Simulation summary

According to PBE, Zr5CN4 [C2/m] has an average volume per atom of 12.4 Å^3/atom.

According to PET-OMat-S (machine-learned potential), InAuPdPt [Pmm2] (ε_biax = +1% in the (001) plane) has an average volume per atom of 17.4 Å^3/atom.

According to PET-OMat-S (machine-learned potential), Li4MgGeO4 [C2/m] (at 5 GPa) has an average volume per atom of 9.1 Å^3/atom.

According to PET-MAD-S 1.6 (machine-learned potential), AlCu [R-3m] has an average volume per atom of 13.4 Å^3/atom. As measured, AlCu (C2/m) has a volume of 14.03 Å³/atom (diffraction).

At the LDA level, K2PtCl6-type Rb2TeCl6 shows an average volume per atom of 27.1 Å^3/atom. Experimentally, it has a volume of 29.66 Å³/atom (diffraction).

According to WC, β-NaFeO2-type InLiSe2 (ε_biax = -1% in the (010) plane) has an average volume per atom of 26.1 Å^3/atom.

At the PBE level, cubic InAs [F-43m] (uniaxially strained by +1% along [111]) shows an average volume per atom of 30.0 Å^3/atom. When unstrained InAs (F-43m) is measured, the volume is 27.79 Å³/atom (diffraction).

At the PBE level, ordered Hf0.5Ti0.5 [Pm-3m] shows an average volume per atom of 19.7 Å^3/atom.

According to r2SCAN, rock-salt RbCl [Fm-3m] has an average volume per atom of 36.1 Å^3/atom. As measured, it has a volume of 35.60 Å³/atom (diffraction).

At the r2SCAN level, hexagonal Li3P shows an average volume per atom of 14.6 Å^3/atom. As measured, it has a volume of 14.63 Å³/atom (167 K, diffraction).

According to rSCAN, wurtzite AlN [P6_3mc] (ε_biax = -4.5% in the (11-20) plane) has an average volume per atom of 9.8 Å^3/atom. Experiment gives unstrained AlN (P63mc) a volume of 10.43 Å³/atom (diffraction).

At the PET-OMAD-S (machine-learned potential) level, Sc2V2PtCu [P4/mmm] (at 8 GPa) shows an average volume per atom of 14.9 Å^3/atom.

According to MACE-MPA-0 (machine-learned potential), Fe2O3 [R-3c] (ε_biax = -3% in the (0001) plane) has an average volume per atom of 10.5 Å^3/atom. In experiments on unstrained Fe2O3 (C2/c), the volume is 10.07 Å³/atom (293 K, diffraction).

At the PBEsol level, SnZnN2 [R3m] (under an applied pressure of 6 GPa) shows an average volume per atom of 13.0 Å^3/atom.

At the rigid-ion Morse (force field) level, Zr2CaSrO6 [P4/mmm] shows an average volume per atom of 14.2 Å^3/atom.

According to PBE, B20 RuSi (under an applied pressure of 3 GPa) has an average volume per atom of 13.1 Å^3/atom.